First-principles data

* tetragonal Sr2Ca4GeO8 (I4/mmm): vdW-DF3-opt2 energy of mixing from Ca6GeO8 and Sr6GeO8 in the Fm-3m structure 36.66 meV/atom
* antifluorite Rb2S (Fm-3m): DD-RSH-CAM theoretical smallest direct gap 4.532 eV
* ThCr2Si2-type BaNi2As2: DFT-r2SCAN (remark: doubtful: two programs disagree under PBEsol) lattice constant c 11.99 Å; vs measured: a = 4.147, c = 11.619 Å (ThCr2Si2-type tetragonal, 300 K)
* rhombohedral Sr2Au3Si (R-3m): DFT-r2SCAN volume 22.0 Å³ per atom
* orthorhombic CsRbLi2Cl4 (Amm2): PET-OMat-S (machine-learned potential) volume 29.2 Å³ per atom
* trigonal Li2O (P-3m1): r²SCAN+rVV10 volume 10.3 Å³ per atom; vs measured: Li2O (Fm-3m): volume 8.19 Å³/atom (diffraction)
* CaLi (Pm-3m): DFT (LDA) theoretical band gap 0.00 eV
* orthorhombic ZrTa2Ge2Si4 (C222): DFT-r2SCAN density of states within about 0.2 eV of the Fermi level 0.199 states/eV per atom
* tetragonal CO2 (I-4m2): DFT-PBEsol static dielectric constant 6.2; vs measured: CO2 (Pa-3): static permittivity 2.12 (polycrystal, 96% dense, time-domain reflectometry)
* tetragonal Ga2AlP2Sb (I-4m2): mBJ hole mass (harmonic mean over directions) 0.261 m_e
* monoclinic Sc4Se3STe2 (C2), +1% biaxial strain in the (010) plane: optB88-vdW theoretical band gap 0.77 eV
* tetragonal Ag2AlBSe4 (I-4): DFT-PBEsol shear modulus (Hill average) 17.81 GPa, Young's modulus (Hill average) 49.36 GPa, elastic constant C11 95.92 GPa, elastic constant C12 63.04 GPa, elastic constant C13 61.83 GPa